Calculated properties

r2SCAN gives Zr$_{2}$OsSi$_{2}$ [P4/mbm] a calculated band-gap energy of 0.00 eV. HSE06 predicts that Ag$_{3}$SnCl$_{8}$ [C222] has a calculated band-gap energy of 0.00 eV. HSE06 predicts that VRe$_{2}$O$_{9}$ [Cmc2$_{1}$] has a calculated band-gap energy of 3.27 eV. r2SCAN predicts that La$_{5}$Y$_{11}$O$_{24}$ [P1] has a calculated band-gap energy of 4.05 eV. HSE06 predicts that CaEu3N2H2 [Cm] has a calculated band-gap energy of 0.76 eV. HSE06 gives MnTi2Se4 [C2/m] a calculated band-gap energy of 0.78 eV. HSE06 predicts that Tl$_{3}$PrNd$_{2}$Se$_{6}$ [C2/m] (remark: 4f levels left out) has a calculated band-gap energy of 1.65 eV. r2SCAN predicts that HfNbCN [R3m] has a calculated band-gap energy of 0.00 eV. HSE06 gives Cu$_{3}$Co$_{3}$S$_{8}$ [R$\bar{3}$m] a calculated band-gap energy of 0.00 eV. HSE06 gives TiFeCoGa [F-43m] a calculated band-gap energy of 1.04 eV. HSE06 predicts that La$_{8}$O$_{3}$N$_{4}$ [C2/m] has a calculated band-gap energy of 0.00 eV. HSE06 gives RbBa2USe5 [Immm] a calculated band-gap energy of 1.60 eV. HSE06 predicts that Li$_{4}$GaRhO$_{6}$ [C2] has a calculated band-gap energy of 0.88 eV. r2SCAN predicts that Sc$_{3}$HfFe$_{8}$ [R3m] has a calculated band-gap energy of 0.00 eV. HSE06 predicts that CdHCl [P21/c] has a calculated band-gap energy of 2.48 eV. HSE06 gives CaFeAsF [P4/nmm] a calculated band-gap energy of 1.12 eV. HSE06 gives TlSr$_{2}$MnCl$_{8}$ [P2/m] a calculated band-gap energy of 1.01 eV. HSE06 predicts that RbK(NO3)2 [C2/c] has a calculated band-gap energy of 5.15 eV. HSE06 gives SrCaHf$_{2}$O$_{6}$ [Imm2] a calculated band-gap energy of 5.76 eV. r2SCAN gives NdSb$_{5}$O$_{12}$ [R$\bar{3}$m] (remark: 4f levels left out) a calculated band-gap energy of 3.90 eV. r2SCAN+rVV10 predicts that BaCuAmSe3 [Cmcm] has a calculated band-gap energy of 0.00 eV. HSE06 predicts that Na$_{2}$SnH$_{2}$F$_{8}$ [C2/m] has a calculated band-gap energy of 7.80 eV. r2SCAN+U predicts that Rb4Mg3MnF12 [Im-3m] has a calculated band-gap energy of 5.31 eV. HSE06 gives BiInS$_{2}$ [P2] a calculated band-gap energy of 0.00 eV. HSE06 gives BaSb$_{2}$O$_{4}$ [C2/m] a calculated band-gap energy of 4.07 eV. r2SCAN+rVV10 predicts that Rb$_{2}$AgPbBr$_{5}$ [Cmc2$_{1}$] has a calculated band-gap energy of 2.81 eV. r2SCAN+rVV10 gives AgBSe$_{2}$ [C2/m] a calculated band-gap energy of 1.06 eV. r2SCAN predicts that Cu$_{6}$SnGe [P$\bar{6}$m2] has a calculated band-gap energy of 0.00 eV. HSE06 gives Ru$_{2}$Re(NH$_{3}$)$_{10}$Cl$_{10}$ [C2/m] a calculated band-gap energy of 2.39 eV. HSE06 predicts that C$_{16}$H$_{16}$N$_{2}$O$_{4}$S [P2$_{1}$] has a calculated band-gap energy of 2.72 eV. HSE06 predicts that Ba$_{6}$Ca$_{2}$Ru$_{3}$TaO$_{18}$ [Cm] has a calculated band-gap energy of 2.59 eV. HSE06 predicts that CsTaN$_{2}$ [I$\bar{4}$2d] has a calculated band-gap energy of 3.20 eV. Measurements on CsTaN2 (Fd-3m) find a band gap of 2.2 eV (powder, diffuse reflectance).